DFT results

Compound & Symmetry & Case & Method & Computed bandgap [eV] & observed \\
\hline
wurtzite aluminum arsenide & P63mc, hexagonal & - & DFT-r2SCAN & 2.13 & AlAs (phase not stated): band gap 2.24 eV (4 K) \\
tetragonal Ga2CuAgSe4 & I-4, tetragonal & -2% (001) biaxial strain & DFT-PBE & 0.20 & - \\
B4 magnesium oxide & - & - & HSE06@PBE & 5.07 & MgO (Fm-3m): band gap 7.8 eV \\
Ga2PAs & Pmn21 & +0.8% uniaxial strain along [010] & DFT-PBEsol & 0.99 & unstrained Ga2PAs (alloy, F-43m): band gap 2.0 eV (300 K) \\
cubic titanium disulfide & - & pressure: 2 GPa & DFT-PBE & 0.00 & TiS2 (P-3m1): band gap 0.3 eV (give or take 0.1, an indirect gap, at an unstated temperature, by angle-resolved photoemission, on a nearly stoichiometric sample) \\
tetragonal hafnium silicate & P-4m2, tetragonal & pressure: 5 GPa & GLLB-SC & 5.23 & HfSiO4 (amorphous) at ambient pressure: band gap 6.0 eV \\
cubic GaAl3P4 & P-43m, cubic & - & DFT-PBE & 1.66 & - \\
rhombohedral antimony trisulfide & R-3m, rhombohedral & +2.4% (0001) biaxial strain & DFT-HSE06 & 0.49 & unstrained Sb2S3 (stibnite, Pnma): band gap 1.72 eV \\
Ruddlesden-Popper strontium orthotitanate & I4/mmm, tetragonal & - & revPBE & 2.02 & band gap 3.46 eV (K2MgF4-type layered perovskite, powder, diffuse reflectance spectroscopy) \\
high quartz (silica) & - & +1% (0001) biaxial strain & PBE+D3(BJ) & 5.73 & unstrained SiO2 (amorphous, fused silica): band gap 9.0 eV (298 K) \\
thallium(I) sulfide & - & freestanding sheet & DFT-r2SCAN & 1.69 & - \\
trigonal Ga3InSe3S & P3m1, trigonal & - & HSE06@PBE & 1.41 & - \\
monoclinic TiSi3O8 & C2/m, monoclinic & +2.25% (010) biaxial strain & DFT-HSE06 & 3.65 & - \\
Ba3HfSn2O9 & P4/mmm & -1% biaxial strain in the (001) plane & HSE06@PBE & 3.26 & - \\
trigonal Ga5In3Se6S2 & P3m1, trigonal & biaxially strained by +2% in the (0001) plane, cell otherwise fixed & HSE06@PBE & 1.12 & - \\
tetragonal Al2GaScN4 & P4mm, tetragonal & -1% [100] uniaxial strain & DFT-HSE06 & 1.88 & - \\
monoclinic Zn3Cd4MgO8 & Pm, monoclinic & +2.4% [001] uniaxial strain & DFT-r2SCAN & 0.66 & - \\
trigonal NiCo2Cu3 & P-3m1, trigonal & - & optB86b-vdW & 0.00 & - \\
GaAlN2 & P3m1 & - & HSE06@PBE & 3.78 & - \\
tetragonal RhPb2 & I4/mcm, tetragonal & - & DFT-r2SCAN & 0.00 & band gap 0 eV (C16, a metal, no gap) \\
rhombohedral LaKTe2 & R-3m, rhombohedral & -3% [1-100] uniaxial strain & PBE0@PBE & 2.65 & - \\
monoclinic copper gallium diselenide & Cm, monoclinic & - & DFT-PBE & 0.00 & CuGaSe2 (chalcopyrite): band gap 1.7 eV (approximate) \\
Ge3Si3N8 & R3 & - & HSE06@PBE & 4.30 & - \\
rhombohedral MgGeSb2 & R-3m, rhombohedral & - & DFT-PBEsol & 0.00 & - \\
HgSiN2 & P3m1 & +1.2% biaxial strain in the (11-20) plane & DFT-PBE & 0.00 & - \\
cubic BaKF3 & Pm-3m, cubic & - & GW (G0W0@PBE) & 7.56 & - \\
orthorhombic GaSBr & Pmmn, orthorhombic & - & rev-vdW-DF2 & 1.36 & - \\
trigonal Y2PTe2O & P-3m1, trigonal & - & DFT-PBEsol & 0.00 & - \\
h-boron nitride & P63/mmc, hexagonal & biaxially strained by +1.5% in the (0001) plane, cell otherwise fixed & GW (G0W0@PBE) & 4.73 & unstrained BN (hexagonal (h-BN), P63/mmc): band gap 5.8 eV (reflection) \\
ZnCdV2O7 & C2 & C2 order with 100% unlike pairs & DFT-PBE & 2.40 & - \\
tetragonal RuHfSr2O6 & I4/m, tetragonal & +0.8% [100] uniaxial strain & RPBE & 0.00 & - \\
K2ClBr & R-3m & -2% biaxial strain in the (0001) plane & vdW-DF2 & 4.24 & - \\